Calculated properties

compound; symmetry; case; method; V/N [Å3/atom]; measured
SrAgSeF; P4/nmm; -; r2SCAN+rVV10; 19.8; -
La3ErO6; R-3; -; DFT (r2SCAN); 17.3; -
Si24O47; P2; -; r2SCAN+rVV10; 14.2; -
Al3H4F5; C2/c; -; hybrid DFT (HSE06); 10.5; -
YIn3S6; P21/m; -; DFT (r2SCAN); 21.8; -
Sn4Se7; R-3; -; r2SCAN+rVV10; 26.9; -
Sc3InO6; R3; -; DFT (r2SCAN); 11.9; -
TiGaSb; P4/nmm; -; DFT (r2SCAN); 19.2; -
Ta2W2As; I4/mmm; -; DFT (r2SCAN); 16.5; -
Y2ZrN3; I4/mmm; -; DFT (r2SCAN); 13.7; -
IrN3F3; P212121; -; r2SCAN+rVV10; 14.3; -
RhNbO4; Pca21; -; DFT (r2SCAN); 11.1; -
ordered LiAlSe0.5S1.5; C2; -; DFT (r2SCAN); 20.6; -
Sc8ThGe2S8; P2/m; -; DFT (r2SCAN); 20.3; -
NbSiAs; P4/nmm; -; DFT-PBEsol; 15.8; volume = 16.04 Å³/atom (diffraction)
KCu8Mg2InSi4Te4Se12; Pm; spin-unpolarized; DFT (r2SCAN); 23.7; -
K2Ag7Cd8; P-3; -; DFT-PBEsol; 25.9; -
Li12Al13O26; P1; -; DFT (r2SCAN); 8.1; -
L12 Ni3Cu; -; -; DFT (r2SCAN); 10.7; -
Li3Ti3Ta5Ir8Si8; Pmm2; -; DFT (r2SCAN); 15.5; -
Ca2MgV4Si8O22F2; C2/m; -; r2SCAN+U; 11.9; -
CrSeS; Imma; -; DFT (r2SCAN); 19.7; -
K2Ge2O3; I213; -; DFT (r2SCAN); 18.4; -
LiGd2SiB3O10; P21; -; DFT (r2SCAN); 9.6; -
Sr3Ti4O11; Cccm; -; r2SCAN+U; 11.9; -
SrHg4In2; I4/mmm; -; DFT (r2SCAN); 26.4; -
Na3Ca2NbO6; Fddd; -; DFT (r2SCAN); 12.6; -
Hf5Ta2SnC6Sb; R3m; -; DFT (r2SCAN); 15.1; -
KPt3Ga2; P6/mmm; -; DFT (r2SCAN); 18.4; -
InBAs2; I-42d; -; r2SCAN+rVV10; 19.6; -
Sc2NiRu; Fm-3m; -; DFT (r2SCAN); 15.9; -
Zn3Be9PoSe11; P3m1; -; r2SCANh; 19.1; -